Compound, Space group, Case, Theory, Calculated bandgap [eV], observed
orthorhombic TiIr2NbO8, Cmmm, with the lattice vectors of TiV2NbO8, r²SCAN, 0.00, -
rhombohedral CaFe2HfO6, R32, P = 3 GPa, PBEsol, 0.00, -
orthorhombic tridymite (SiO2), C2221, -, HSE06@PBE, 7.42, SiO2 (phase not stated): band gap = 9.0 eV (300 K)
TaCo2Al, P4/mmm, no spin, PBEsol, 0.00, -
Al4PAs2Sb, Pmm2, -, PBEsol, 0.83, -
hexagonal BN, P-6m2, "biaxially strained by +4.5% in the (0001) plane, cell otherwise fixed", GW (G0W0@PBE), 5.55, unstrained BN (P-6m2): optical gap = 6.04 eV (deep-UV cryogenic micro-photoluminescence of the exciton)
4H-SiC, P63mc, -, GW (G0W0@PBE), 3.12, "band gap = 3.26 eV (4H, 300 K)"
rock-salt CaS, Fm-3m, P = 6 GPa, PBE+D3, 2.14, CaS (Fm-3m) at ambient pressure: band gap = 4.4 eV (indirect)
orthorhombic ordered Sn0.2Ge0.1Si0.7, Imm2, applied [001]–[100] shear of +3%, LDA, 0.00, -
monoclinic ordered Ge0.5Si2.5N4, Pm, -, HSE06, 5.42, -
trigonal In2GaAl3N6, P3m1, P = 2.5 GPa, PBE, 1.07, -
1T-Li2MnO2, -, -, PBE+U, 2.68, -
CaRu2PAs, I4mm, on the lattice of CaFe2PAs, PBEsol, 0.00, -
TiGeSi2O8, P3m1, at 20 GPa, rSCAN, 5.10, -
LaScO3, P3m1, at 4 GPa, HSE06, 5.14, LaScO3 (Pnma) at ambient pressure: band gap = 6.0 eV (onset of optical conductivity)
tetragonal LiLaTiO4, P4/nmm, -0.75% equibiaxial strain in (001), r2SCAN+SOC, 2.76, -
orthorhombic Au2Cu2In3Sn, Pmm2, +0.5% equibiaxial strain in (001), PW91, 0.00, -
Zr6PtGa2, P-62m, -, PBE, 0.00, -
trigonal ordered In0.75Ga0.25Se, P3m1, "uniaxial [0001] strain of +1%, laterally clamped", PBE0@PBE, 1.68, -
cubic MgF2, Pa-3, -, HSE06@PBE, 9.00, MgF2 (P42/mnm): band gap = 12.0 eV
rhombohedral CoPt2Cu2, R3m, -1.5% uniaxial deformation along [11-20], PBEsol, 0.00, -
monoclinic YSc2In3N6, C2/m, +0.8% uniaxial deformation along [010], WC, 0.16, -
hexagonal LiNbO2, P6_3/mmc, -3.6% uniaxial deformation along [0001], GW (G0W0@PBEsol), 2.36, -
GeSe, -, "atomically thin sheet, biaxially strained in plane by +1.5%", HSE06@PBE, 1.38, -
Bi2Te3-type In2Te3, -, "biaxially strained by +2.4% in the (0001) plane, cell otherwise fixed", LDA, 0.00, "unstrained In2Te3 (α, F-43m): band gap = 1.12 eV (thermal gap, Hall effect)"
monoclinic Zr2BiAs3S12, Pm, -, HSE06@PBE, 1.24, -
tetragonal TiO2, P4_2/nmc, -, LDA (VWN), 2.34, TiO2 (TiO2(B)): band gap = 3.0 eV (n-type)
hexagonal HfW3C2, P6_3/mmc, -2% equibiaxial strain in (0001), LAK, 0.00, -
tetragonal PbTiO3, P4mm, +1% biaxial strain in the (001) plane, GW (G0W0@PBE), 3.37, -
ordered GaSe0.5S0.5, -, "atomically thin sheet, biaxially strained in plane by +3%", HSE06@PBE, 2.49, -
trigonal In3P2As, P3m1, -, PBE0, 1.84, -
PtNiGe2, Pmn21, -, PBE+rVV10L, 0.00, -